Computed values

When Au4SiSe4 (I-42m) is calculated with r2SCAN+rVV10, the E_f is -0.14 eV per atom. We ran r2SCAN+U on 6H hexagonal perovskite Ba₃Cr₂MoO₉ and found that its E_f is -2.74 eV per atom. We ran r2SCAN meta-GGA on Hf₃Ti₂NbN₆ (Cm) and found that its E_f is -1.78 eV per atom. We ran r2SCAN+rVV10 on Cs₂TlInSb₂ (C2/c) and found that its E_f is -0.49 eV per atom. When half-Heusler HfCoBi is calculated with r2SCAN meta-GGA, the E_f is -0.32 eV per atom. When La₅Mg₃N₇ (P6₃/mmc) is calculated with r2SCAN meta-GGA, the E_f is -1.28 eV per atom. When Sb2Se (P-3m1) is calculated with rev-vdW-DF2, the E_f is -0.14 eV per atom. We ran r2SCAN meta-GGA on BiAuO2 (P21/m) and found that its E_f is -0.82 eV per atom. We ran r2SCAN meta-GGA on CaGe₃Si₄ (P3̄m1) and found that its E_f is -0.17 eV per atom. We ran r2SCAN meta-GGA on Lu₅Y₅Ni₄Pt₄Cu₂Pb₂Sb₈ (I4̄) and found that its E_f is -1.00 eV per atom. We ran r2SCAN+rVV10 on SrCuScTe₃ (Cmcm) and found that its E_f is -1.31 eV per atom. We ran r2SCAN+rVV10 on high-temperature hexagonal BaAl₂O₄ and found that its E_f is -3.36 eV per atom. When BaAl2O4 (P63) is measured, the formation enthalpy is -2324 kJ/mol, or -3.441 eV/atom (298 K, Kubaschewski's thermochemical tables). We ran HSE06 hybrid DFT on GaGe8As (Imm2) and found that its E_f is -0.06 eV per atom. When KNaLiBaInTe₃ (P3m1) is calculated with r2SCAN meta-GGA, the E_f is -1.18 eV per atom. We ran r2SCAN meta-GGA on Si4ON4 (Pmc21) and found that its E_f is -1.45 eV per atom. We ran r2SCAN+rVV10 on Ga2GeTe (I-42d) and found that its E_f is -0.23 eV per atom. When NiBe₃ (I4/mmm) is calculated with DFT (PBEsol), the E_f is -0.30 eV per atom. When Au₄Sn (R3̄m) is calculated with r2SCAN+rVV10, the E_f is 0.05 eV per atom. We ran r2SCAN meta-GGA on Hf₆CI₁₂ (R3̄) and found that its E_f is -0.98 eV per atom. When CaSi2Se2 (P-3m1) is calculated with r2SCAN+rVV10, the E_f is -0.96 eV per atom. When ZrSn₂O₆ (Pbcn) is calculated with r2SCAN meta-GGA, the E_f is -2.46 eV per atom. When Cs₂TlCdGaTe₄ (P2₁2₁2₁) is calculated with HSE06 hybrid DFT, the E_f is -0.79 eV per atom. When Lu₂HfN₃ (P3̄m1) is calculated with r2SCAN meta-GGA, the E_f is -2.05 eV per atom. We ran r2SCAN meta-GGA on ordered ScSe₀.₅S₀.₅ (P6₃/mmc) and found that its E_f is -2.02 eV per atom.